Within r²SCAN, Te8S in C2 is found to have a volume of 35.5 Å³ per atom. As measured, CaAlO(BO3) (Ccc2) has a volume of 12.89 Å³/atom (diffraction). CaAlO(BO3) in P63 was studied in r²SCAN, where its volume equals 15.8 Å³ per atom.